Computed values

Crystal	Symmetry	System	Theory	Remark	Result	measured
Au1 Co3 Fe8	P4/mmm	(112) slab	r²SCAN	-	surface energy 2.39 J/m²	-
C3 Si4 Sr4	P2_1	(010) slab	r²SCAN	-	surface energy 0.51 J/m²	-
Fe2 Ni1	Cmcm	-	r²SCAN	-	bulk modulus 185 GPa	Fe2 Ni1 (alloy, Fm-3m): bulk modulus = 101.6 GPa (298 K, adiabatic)
Ac4 As3	Pm-3m	(310) slab	r2SCAN+rVV10	-	surface energy 0.91 J/m²	-
Ca1 I1 Mn1 N1	Pmmn	-	r²SCAN	-	density 4.52 g/cm³; energy above competing phases 97 meV/atom; cohesive energy 3.94 eV/atom	-
Bi2 Nb6 O1	P-4m2	-	r2SCAN+rVV10	-	volume 17.9 Å³ per atom	-
Cu2 Hf2 Nb3	Cmmm	-	r²SCAN	-	magnetic moment 0.00 μB per atom	-
Ca5Bi2O5	P4/mmm	-	rev-vdW-DF2	-	volume 17.5 Å³ per atom	-
Bi1 Ga1 Se2	R-3m	-	r2SCAN+rVV10	-	plasma frequency along a 5.48 eV; plasma frequency along b 5.48 eV; plasma frequency along c 1.02 eV; highest plasma frequency of any direction 5.48 eV	-
Ag3 Cd3 Cu3 S12 Sb4	R3	-	HSE	-	calculated band gap 1.58 eV	-
B4 F4 H16 P4	P1	-	the Bethe-Salpeter equation (on r2SCAN's bands)	-	binding energy of the lowest singlet exciton by the Bethe-Salpeter equation 1.616 eV; height of the lowest singlet exciton above the lowest triplet 598.8 meV; best-polarised oscillator strength of the first bright exciton 12.7 per nm³; total oscillator strength of the first bright exciton 4.22 per nm³; separation of the lowest singlet from the first that isn't dark 0.000 meV; height of the first bright exciton above the lowest singlet 0.000 meV	-
Ag1 Cd1 Cs4 Sb1 Sn1	Cm	(130) slab	r2SCAN+rVV10	may be polar	surface energy 0.36 J/m²	-
B2 Rh2 Sr1	Fddd	-	r²SCAN	-	formation energy -0.65 eV per atom	-
Cu1 Ir4 Li3 Si4 Ti4	P-43m	-	r²SCAN	-	shear modulus 81 GPa; Young's modulus 213 GPa	-
rutile HfO2	-	wavelength: 213, thickness: 1200, diameter: 40, bias: 3, gap: HSE06, bands: semilocal	a photodiode's simulation (drift-diffusion, with HSE06's gap and AMSET on r2SCAN's bands)	-	photodiode bandwidth 4.50 GHz; quantum efficiency at 213 nm 2 %; bandwidth-efficiency product 0.09 GHz; saturation current density 2719.2 A/cm²	-
Zr4Pt2N	Fd-3m	(111) surface	r²SCAN	-	surface energy 2.12 J/m²	-
WMo2Se2S4	P3m1	(01-18) surface	r2SCAN+rVV10	may be polar	surface energy 1.11 J/m²	-
Ag4 Li2 Te3	P2/c	-	r2SCAN+D4	-	shear modulus 14 GPa; Young's modulus 38 GPa	-
La2 O11 Ti4	P6_3	-	G0W0 with the Bethe-Salpeter equation (from r2SCAN)	-	energy of the lowest direct exciton by G0W0 and the Bethe-Salpeter equation 3.41 eV; calculated binding energy of the exciton that the optical gap counts 0.60 eV	-
Sb4 Ta5	I4/m	(120) slab	r²SCAN	perhaps lowered by a distortion	surface energy 0.98 J/m²	-
As3 Bi4 Se1	Pm	-	r2SCAN+rVV10	-	magnetic moment 0.00 μB per atom	-
Fe3Al2B2	P2/m	-	r²SCAN	-	density 5.82 g/cm³; energy above competing phases 13 meV/atom; cohesive energy 5.08 eV/atom; states at Fermi level 0.24 per eV per atom	-
Hf1 N5 Sc3 Ti1	R3m	-	GGA-PBEsol	-	shear modulus 183 GPa; Young's modulus 438 GPa	-
Al1 P2 S1 W1	P-3m1	-	HSE	-	calculated band gap 1.05 eV	-
B6 Mo1 Os1 Re1	Ama2	-	r²SCAN	-	volume 9.1 Å³ per atom	-
Au2 Cu1 O4	P2_1/c	-	r2SCAN+U	-	volume 12.4 Å³ per atom	-
Li2Pt	P6/mmm	-	r²SCAN	-	magnetic moment 0.00 μB per atom	-
Cs2 Ga1 Lu1 O4	P6_3mc	-	r2SCANh	-	volume 22.7 Å³ per atom	-
Ag3 Bi1 O3	R3c	(11-20) slab	r2SCAN+rVV10	-	surface energy 0.68 J/m²	-
B3 Ir1 Re6	P6_3mc	(10-10) slab	r²SCAN	-	surface energy 3.38 J/m²	-
rock-salt LaTe	-	-	r2SCAN+rVV10	-	width of the hyperbolic range of photon energy 0.00 eV; chroma C* 23; lightness L* 54; redness a* 10; yellowness b* 21; least plasma energy over polarisations 5.04 eV	-
Al8 Ir7 Os1	Pm-3m	-	r²SCAN	-	bulk modulus 254 GPa	-